Computed values

Compound	Space group	Case	Theory	Remark	Top optical phonon [cm⁻¹]	lab value
Sr₂Ge	#225	-	DFT (PBEsol)	without LO-TO splitting	118	-
ThO2	Fm-3m	at 3 GPa	DFT (PBEsol)	without LO-TO splitting	460	ThO2 (Fm-3m): highest zone-centre phonon = 466 cm⁻¹ (by Raman spectroscopy, on a single crystal)
KLuPo₂	#194	-	vdW-DF-C09	without LO-TO splitting	156	-
Pb₃Se₄	#12	-	DFT (PBEsol)	without LO-TO splitting	149	-
PtCu₂Al	#123	-	DFT (PBEsol)	without LO-TO splitting	283	-
BaEu4Cd	P4/mmm	-	hybrid DFT (HSE06)	doubtful: it relaxed to a cell whose proportions differ from the given one's by over 8%; without LO-TO splitting	86	-
KH	#221	same cell size and shape as RbH	DFT (r2SCAN)	without LO-TO splitting	253	-
Rb₃ClBr₂	#164	-	DFT (r2SCAN)	without LO-TO splitting	137	-
Gd₂Co₂Si₅Ge	#38	-	DFT (PBEsol)	without LO-TO splitting	435	-
TiSe₂Cl₂	#2	-	r2SCAN+D3(BJ)	without LO-TO splitting	358	-
WMoSn	#139	-	DFT (r2SCAN)	without LO-TO splitting	253	-
AlNbO₄	#119	biaxially strained by -1% in the (001) plane	DFT (PBEsol)	without LO-TO splitting	727	-
In₇AlSb₈	#216	-	DFT (PBEsol)	without LO-TO splitting	281	-
BaTlS6I	P-6m2	-	hybrid DFT (HSE06)	without LO-TO splitting	668	-
BaSrCa2O2Te2	P3m1	+3.6% biaxial strain in the (0001) plane	DFT (r2SCAN)	without LO-TO splitting	557	-
RbMgBi	#129	biaxially strained by -1.5% in the (110) plane	B1WC	without LO-TO splitting	252	-